Simulation summary

Crystal; Symmetry; Case; Functional; Remark; Cell volume per atom [Å3/atom]; observed
titanium niobium nitride (Ti3NbN4); Pm-3m; -; DFT (r2SCAN); -; 9.9; -
rubidium lithium thorium oxide (Rb2Li2ThO4); C2/m; -; hybrid DFT (HSE06); -; 17.2; -
Li2Ga2SeS3; C2; -; hybrid DFT (HSE06); -; 20.8; -
ordered Cd0.25Zn0.75Se; Pmm2; -; PET-OMat-S+D3(BJ) (machine-learned potential); -; 24.0; -
InAl3P3Sb; Pmm2; -; r²SCAN-L; -; 23.7; -
CmCo2; Fd-3m; -; DFT (r2SCAN); not the ground state; 15.3; -
scandium aluminum nitride (ScAl2N3); Imm2; -; SCAN+rVV10; -; 11.6; -
Ga4C3; R-3m; -0.8% biaxial strain in the (0001) plane; hybrid DFT (HSE06); -; 12.2; -
InAsO4 (indium(III) arsenate); Cmcm; -; WC; -; 13.1; -
Ru-Ir compound RuIr7; Fm-3m; -; DFT-LDA; -; 13.9; -
Co-Cu-Al compound CoCuAl2; P4/mmm; -; DFT (r2SCAN); -; 12.0; -
Lu2Ti2O7; C2/m; -3% uniaxial strain along [001]; DFT (r2SCAN); -; 14.0; -
magnesium cadmium copper oxide (MgCdCu4O6); Pmm2; -; hybrid DFT (HSE06); -; 10.9; -
iron cobalt nickel silicide (Fe6Co2NiSi3); Imm2; -; HSE12; -; 11.5; -
In5AlAs2Sb4; P3m1; -; DFT (PBEsol); -; 31.5; -
Cd3Hg2S4Te; Imm2; +3% isotropic strain within the (100) plane; DFT-LDA; -; 27.0; -
LuTi2Al2Ga2; Imm2; -; DFT (PBEsol); -; 17.1; -
Ca2SnO4 (calcium orthostannate); Pbam; +3% isotropic strain within the (001) plane; DFT (r2SCAN); -; 13.6; unstrained Ca2SnO4 (Pbam): volume 13.02 Å³/atom (diffraction)
lithium beryllium phosphide (LiBeP); P4/nmm; under uniaxial strain of +1.5% in the [001] direction; PET-OMAD-S (machine-learned potential); -; 12.9; unstrained LiBeP (P4/nmm): volume 13.15 Å³/atom (diffraction)
Cr-Rh compound Cr3Rh; Pm-3m; -; PET-OMat-S (machine-learned potential); -; 12.3; -
La4Ni2Zn2BC; I4/mmm; -; hybrid DFT (HSE06); -; 21.8; -
mercury phosphide (HgP2); Pna2_1; -; PET-OMat-S (machine-learned potential); -; 23.9; -
Ca-La-Ga compound CaLa2Ga3; P4/mmm; -; hybrid DFT (HSE06); -; 26.1; -
MoPt2; I4/mmm; -; SCAN; -; 15.1; MoPt2 (Immm): volume 14.77 Å³/atom (diffraction)
gallium gold antimonide (GaAu2Sb); R-3m; -; PET-OMAD-S (machine-learned potential); doubtful: it relaxed to a cell whose proportions differ from the given one's by over 8%; 20.0; -
Sn2C3Si3; R3m; -; DFT (r2SCAN); -; 16.9; -
SiTe (silicon monotelluride); Cmc2_1; -; r²SCAN+D3(BJ); -; 28.6; -
calcium tin selenide (CaSnSe2); R-3m; -; PET-OMat-S (machine-learned potential); -; 27.7; -
Zn4SSeTe2; Cm; under uniaxial strain of -1.5% in the [010] direction; DFT (PBEsol); -; 24.1; -
PbCdBr2I2; C2/m; -; HSE06+D3; -; 37.2; -
Pd-Ni compound Pd7Ni; Fm-3m; -; DFT (r2SCAN); -; 14.5; -
L12 MnNi3; Pm-3m; -1.6% biaxial strain in the (001) plane; DFT (PBEsol); -; 10.6; unstrained MnNi3 (Pm-3m): volume 11.60 Å³/atom (diffraction)